Simulation summary

Compound, Symmetry, System, Method, Calculated energy gap [eV], measured
AgAlS₂ (silver aluminum sulfide), P4̄m2, -, TM, 1.8, "AgAlS2 (I-42d): band gap 3.19 eV (single crystal, 300 K, thermoreflectance)"
Ba₄Zn₄SiGePb₂, Imm2, -, HISS, 0.0, -
Ta₂O₅ (tantalum pentoxide), Pmmn, "(001)-plane biaxial strain: +4.5%, cell clamped out of plane", DFT (r2SCAN), 2.5, "unstrained Ta2O5 (Amm2): band gap 4.0 eV (powder, diffuse reflectance)"
WV₂, Fd3̄m, -, MGGAC, 0.0, -
Al₃SbTe₂, C2/m, -, hybrid DFT (HSE06), 0.0, -
Pb₂TeSe₆, C2/m, -, HSEsol, 0.0, -
InGa₃Al₄As₈, R3m, -, hybrid DFT (HSE06), 1.4, -
NaMgP, R-3m, on the lattice of NaMgAs, DFT (LDA), 1.2, -
Sr₂IrRhIn₄, Amm2, -, DFT (r2SCAN), 0.0, -
W3Mo, Ama2, -, TPSS, 0.0, -
Fe₂CoNiPd₄P₄, I4̄2m, shear strain of +4.5% between the [100] and [001] directions, hybrid DFT (HSE06), 0.0, -
Sc4AsSe3, Cmmm, -, DFT (r2SCAN), 0.0, -